Compound & Symmetry & Case & Functional & Theoretical E_g [eV] & lab value \\
\hline
CaSc3NiSi5 & Pmmn, orthorhombic & - & DFT (r2SCAN) & 0.00 & - \\
CuBrCl & Cmc21, orthorhombic & - & r2SCAN+D4 & 0.95 & - \\
Li2Cu2O3 & Immm, orthorhombic & - & DFT (r2SCAN) & 1.22 & - \\
TaSbO3 & C2/m, monoclinic & start: r²SCAN & GW (G0W0@r2SCAN) & 1.83 & - \\
Li3VO4 & I-42m & - & G0W0 with spin-orbit coupling & 6.92 & Li3VO4 (Pmn21): optical gap = 3.87 eV (single crystal, UV-visible transmission edge) \\
CuAu3S2 & P-1, triclinic & - & DFT (r2SCAN) & 1.71 & - \\
KCuZnS2 & I-4m2 & - & hybrid DFT (HSE06) & 2.57 & - \\
half-Heusler LiAlSn & - & - & hybrid DFT (HSE06) & 0.47 & - \\
SbAsP2Se6 & P1, triclinic & - & vdW-DF-cx & 0.13 & - \\
BaMgSi2O6 & I4/m, tetragonal & - & hybrid DFT (HSE06) & 5.26 & - \\
bonacinaite (ScAsO4·2H2O) & - & - & DD-r2SCANH with spin-orbit coupling & 8.83 & - \\
LuZrNi2H6 & Amm2, orthorhombic & - & DFT (r2SCAN) & 0.00 & - \\